DFT results

monoclinic NiWO4 by HSE06 → maximum site-projected spin moment 1.741 μ_B [experiment: ordered moment = 2.25 μB (for Ni, by neutron diffraction, on a single crystal)]
CaMnO2 (space group Pmmn), P = 2 GPa by AM05 → maximum site-projected spin moment 4.414 μ_B
O (space group P4_2/mnm), P = 8 GPa by LDA → maximum site-projected spin moment 0.481 μ_B
AmOBr (space group P4/nmm) by rev-vdW-DF2+SOC → maximum site-projected spin moment 5.605 μ_B, highest atom-resolved orbital moment m_L in absolute value 1.764 μ_B
ZrCr2MnO8 (space group Cm), on the lattice of TiCr2MnO8 by r2SCAN → maximum site-projected spin moment 2.457 μ_B
Sr2IrO4 (space group P2/m) by SCAN+rVV10 → maximum site-projected spin moment 0.583 μ_B [experiment: Sr2IrO4 (tetragonal layered perovskite, I41/acd): ordered moment = 0.208 μB (single crystal, for Ir, 4 K, single-crystal neutron diffraction)]
Pb2FeTaO6 (space group P4/mmm) by LDA+U (remark: not the ground state) → maximum site-projected spin moment 4.198 μ_B [experiment: Pb2FeTaO6 (alloy, R3m): ordered moment = 3.08 μB (for Fe, 10 K, neutron powder diffraction)]
MgMn2NbO6 (space group P1) by PBEsol+U → maximum site-projected spin moment 4.580 μ_B